Simulation summary

F6SiTl2 [Fm-3m], -3% isotropic strain within the (111) plane by rev-vdW-DF2 → cell volume per atom 16.7 A^3/atom
WRe [Pm-3m], at 16 GPa by GGA-PBEsol → cell volume per atom 14.5 A^3/atom
cubic PbTiO3 [Pm-3m], at 12 GPa by GGA-PBEsol → cell volume per atom 11.4 A^3/atom; vs measured: PbTiO3 (P4mm) at ambient pressure: volume = 12.67 Å³/atom (158 K, diffraction)
Al2La3O9Ru [Cmmm] by GGA-PBEsol → cell volume per atom 11.2 A^3/atom
Ni3Pt2RuSi3 [Amm2] by GGA-PBEsol → cell volume per atom 12.3 A^3/atom
GeNi2Pt2Si3 [Pm] by GGA-PBE → cell volume per atom 14.1 A^3/atom
Br6CsRbSn [F-43m] by GGA-PBE → cell volume per atom 38.2 A^3/atom
Nb3P4Ta [C2], [100] axis strained uniaxially by -1% by rev-vdW-DF2 → cell volume per atom 15.9 A^3/atom
NiAs-type MnTe by PET-OMat-S (machine-learned potential) (remark: not the ground state) → cell volume per atom 23.3 A^3/atom; vs measured: volume = 24.89 Å³/atom (diffraction)
LuO4Ta [P-4m2], P = 6 GPa by PET-OMAD-S (machine-learned potential) → cell volume per atom 10.5 A^3/atom; vs measured: LuO4Ta (P2/c) at ambient pressure: volume = 11.92 Å³/atom (diffraction)
anatase TiO2 [I41/amd], +3% biaxial strain in the (001) plane by rigid-ion Morse (force field) → cell volume per atom 11.7 A^3/atom; vs measured: unstrained TiO2 (I41/amd): volume = 11.36 Å³/atom (diffraction)
rhombohedral AlBiO3 [R3c] by GGA-PBEsol → cell volume per atom 11.0 A^3/atom
As2In7N2P3 [Imm2] by PW91 → cell volume per atom 24.2 A^3/atom
AgLi2Sn [Fm-3m] by GGA-PBEsol → cell volume per atom 16.6 A^3/atom; vs measured: volume = 17.68 Å³/atom (diffraction)
B8CoFe5Ni2 [Pm], [100] axis strained uniaxially by +2% by rSCAN (remark: doubtful) → cell volume per atom 8.1 A^3/atom
AgIn4 [I4/mmm] by GGA-PBE → cell volume per atom 25.0 A^3/atom